| crystal | space group | functional | volume [Å³/atom] | experiment |
|---|---|---|---|---|
| tetragonal MgPd₂Al₉ | I4₁/amd, no. 141 | r2SCAN meta-GGA | 16.8 | - |
| rhombohedral Hf₃Fe₈Si | R3m, no. 160 | r2SCAN meta-GGA | 13.8 | - |
| AuCr4S8 | F-43m | r2SCAN meta-GGA | 18.7 | - |
| Sr3MnRuO7 | I4mm | r2SCAN+U | 12.9 | - |
| NiPd2Pt9 | P4/mmm | r2SCAN meta-GGA | 14.9 | - |
| tetragonal Ba₂Ag₃InGe₄ | P4̄m2, no. 115 | r2SCAN meta-GGA | 23.8 | - |
| tetragonal LaPd₉Bi₂ | P4/mmm, no. 123 | r2SCAN meta-GGA | 17.7 | - |
| monoclinic Hf₁₀C₉ | C2/c, no. 15 | r2SCAN meta-GGA | 13.2 | - |
| WRh4Zn3 | P4/mmm | r2SCAN meta-GGA | 13.7 | - |
| cubic CaMg | Pm3̄m, no. 221 | r2SCAN meta-GGA | 31.3 | - |
| MnPt2Zn2 | Cmmm | r2SCAN meta-GGA | 14.4 | - |
| rhombohedral K₄BeP₂ | R3̄m, no. 166 | r2SCAN+rVV10 | 31.6 | volume = 32.36 Å³/atom (diffraction) |
| Hf2RuAu6 | C2/m | r2SCAN meta-GGA | 17.5 | - |
| tetragonal Hf₂FePt | P4/mmm, no. 123 | r2SCAN meta-GGA | 17.1 | - |
| orthorhombic Bi₂CdGeO₆ | Pbcn, no. 60 | r2SCAN meta-GGA | 15.0 | - |
| HfZrNi | Fmmm | r2SCAN meta-GGA | 18.0 | - |
| tetragonal La₅MgZn₄ | P4/mmm, no. 123 | r2SCAN meta-GGA | 27.4 | - |
| tetragonal Ca₂Pd₃InGa₄ | P4̄m2, no. 115 | r2SCAN meta-GGA | 19.7 | - |
| rhombohedral Sc₆NbO₁₂ | R3̄, no. 148 | r2SCAN meta-GGA | 11.4 | - |
| Ti3Ni2Cu | Cmmm | r2SCAN meta-GGA | 13.7 | - |
| rhombohedral In₅Br₄Cl | R3̄m, no. 166 | r2SCAN+rVV10 | 34.3 | - |
| tetragonal Fr₃BeH₅ | I4/mcm, no. 140 | r2SCAN meta-GGA | 23.1 | - |
| tetragonal K₅AuO₂Se | P4/mmm, no. 123 | r2SCAN+rVV10 | 27.6 | - |
| tetragonal CaCu₉Sn₂ | P4/mbm, no. 127 | r2SCAN meta-GGA | 14.6 | - |
| monoclinic Ca₂Rh₂Al₃ | C2/m, no. 12 | r2SCAN meta-GGA | 19.8 | - |
| RbPt(SO4)2 | P-1 | r2SCAN meta-GGA | 14.8 | - |
| K3UI2Br6 | C2/m | r2SCAN+U | 41.9 | - |
| triclinic C₃₄H₃₀N₂NiO₁₂ | P1̄, no. 2 | r2SCAN+rVV10 | 9.6 | - |
| tetragonal La₄ScIn₃ | I4/mmm, no. 139 | r2SCAN meta-GGA | 30.4 | - |
| rhombohedral CoPt₃Sb₈ | R3̄, no. 148 | r2SCAN meta-GGA | 22.2 | - |
| orthorhombic Ta₂FeCo | Amm2, no. 38 | r2SCAN meta-GGA | 14.1 | - |
| tetragonal CaRh₂Ge₂ | P4/nmm, no. 129 | r2SCAN meta-GGA | 17.8 | - |